Task: estimate the rSCAN result for InN.
Answer: cell volume per atom 15.5 Å^3/atom
Measurements on InN (P63mc) find a volume of 15.39 Å³/atom (diffraction).

Q: What does PET-OMAD-S (machine-learned potential) give for VNb5N6 (P-6m2) (+2% biaxial strain in the (11-20) plane)?
A: The cell volume per atom is 10.4 Å^3/atom.

Task: estimate the DFT-PBE result for ordered Mg$_{0.5}$Cd$_{0.5}$SnO$_3$ (R3) (under 9 GPa).
Answer: cell volume per atom 11.8 Å^3/atom

Task: estimate the DFT-PBEsol result for A-Gd$_2$O$_3$.
Answer: cell volume per atom 13.9 Å^3/atom
As measured, Gd2O3 (Ia-3) has a volume of 15.70 Å³/atom (diffraction).

Task: estimate the DFT (LDA) result for anatase TiO$_2$ (+2% uniaxial strain parallel to [001]).
Answer: cell volume per atom 11.2 Å^3/atom
Experiment gives unstrained TiO2 (I41/amd) a volume of 12.01 Å³/atom (diffraction).

Task: estimate the MACE-MPA-0 (machine-learned potential) result for Sr3HfTi2O9 (P-3m1).
Answer: cell volume per atom 12.9 Å^3/atom

Q: What does rSCAN give for ZrTi$_2$TaSi$_8$ (Pmm2)?
A: The cell volume per atom is 15.0 Å^3/atom.

Q: What does PET-OMat-S (machine-learned potential) give for LiBeP (P4/nmm)?
A: The cell volume per atom is 13.0 Å^3/atom.
Experimentally, it has a volume of 13.15 Å³/atom (diffraction).

Q: What does DFT (LDA) give for TiMoGe2 (P-6m2)?
A: The cell volume per atom is 15.2 Å^3/atom.

Q: What does AM05 give for WO3 (Pm-3m)?
A: The cell volume per atom is 13.8 Å^3/atom.
Experiment gives WO3 (P21/c) a volume of 13.24 Å³/atom (diffraction).

Task: estimate the EAM (force field) result for Zr (Ibam) (remark: doubtful: it relaxed to a cell whose proportions differ from the given one's by over 8%).
Answer: cell volume per atom 23.8 Å^3/atom
In the lab, Zr (Im-3m) shows a volume of 23.72 Å³/atom (diffraction).

Task: estimate the MACE-MPA-0+D3(BJ) (machine-learned potential) result for MoWSe4 (P-3m1).
Answer: cell volume per atom 20.5 Å^3/atom

Task: estimate the MACE-MPA-0 (machine-learned potential) result for In$_3$NAs$_2$ (P3m1).
Answer: cell volume per atom 24.7 Å^3/atom

Task: estimate the PBE+D3(BJ) result for VWS₂Se₂ (P6̄m2).
Answer: cell volume per atom 18.3 Å^3/atom

Q: What does r2SCAN+rVV10 give for Nb$_2$O$_5$ (Cmmm)?
A: The cell volume per atom is 13.7 Å^3/atom.
When Nb2O5 (C2/c) is measured, the volume is 11.91 Å³/atom (diffraction).

Q: What does Stillinger-Weber (force field) give for Cd$_2$ZnS$_2$Se (Imm2)?
A: The cell volume per atom is 24.1 Å^3/atom.